First-principles data

Calculations on In2 N4 W1 [I4̄2d, tetragonal] with r2SCAN+rVV10 yield an E_form of -0.21 eV atom⁻¹.
With DFT-r2SCAN, we obtain for Ac3 Be4 O10 Sm1(11̄1) [P1, triclinic] a surface energy per unit area of 1.19 J/m2.
With DFT-r2SCAN, we obtain for Cu1 Li1 Sc2 [F4̄3m, cubic] an intermediate-to-maximum principal plasma frequency ratio of 1, a fraction of incident solar radiation absorbed by a flat surface of 36 %, a visible light transmittance of a film 10 nm thick of 31 %, a localised surface plasmon Q factor (−ε1/ε2) for 633 nm light of 0.87, a 633 nm reflectivity of 72 % and a ΔR between polarizations at 633 nm of 0 points.
Measurements on O7 Pb1 Ti3 (monoclinic, P21/m) find a density of 5790 kg/m³. Calculations on O7 Pb1 Ti3 [Cm, monoclinic] with DFT-HSE06 yield a calculated min. direct gap of 3.70 eV, a calculated band gap with SOC of 3.29 eV, a density ρ of 6.04 g/cm3 and an E_compound − E_competing phases of 78 meV atom⁻¹.
With r2SCAN+rVV10, we obtain for Ga1 Na1 Sb4(001) [Pnma, orthorhombic] a surface energy per unit area of 0.50 J/m2.
With DFT-HSE06, we obtain for Ca1 Cd2 Mg1 O4 [Pmn2₁, orthorhombic] a calculated min. direct gap of 2.95 eV and a calculated band gap with SOC of 2.89 eV.
Calculations on B8 Hf3 V1(112̄8) [P6/mmm, hexagonal] with DFT (LDA) yield a surface energy per unit area of 3.34 J/m2.
Calculations on the (130) surface of Sr2CdSb2 [Cmc21] with r2SCAN+rVV10 yield a surface energy per unit area of 0.68 J/m2.
Calculations on Cs1 In2 O3 Rb1 [P2₁3, cubic] with DFT-r2SCAN yield an E_form of -1.50 eV atom⁻¹.
Calculations on Cu1 Lu1 Ni2 Zn2 [Cmmm, orthorhombic] with DFT-PBEsol yield a ρ(300 K) for 8 nm × 8 nm wire of 13.7 μΩ·cm.
Calculations on La4BiTe3 [Pm-3m] with DFT-r2SCAN yield a K0 of 56 GPa.
Calculations on Ga1 In2 Pd2(0001) [P3̄m1, trigonal] with DFT-r2SCAN yield a surface energy per unit area of 1.04 J/m2.
Experimentally, As2Te3 (C2/m) has a volume of 28.45 Å³/atom (diffraction). Calculations on diarsenic tritelluride [Pnma, orthorhombic] with HSE06+D3 yield a mean atomic volume of 27.1 A^3/atom.
Calculations on Al1 Ge1 N1 O2 [Cc, monoclinic] with DFT-r2SCAN yield a magnetic moment of 0.00 μB per atom.
Calculations on Ga3 Li1 Mg6 [P6₃mc, hexagonal] with DFT-r2SCAN yield a G-modulus of 20 GPa and a Young's modulus of 53 GPa.
Calculations on Al1 As1 Se1 Zn1 [Pmm2, orthorhombic] with DFT-HSE06 yield a calculated min. direct gap of 1.93 eV and a calculated band gap with SOC of 1.89 eV.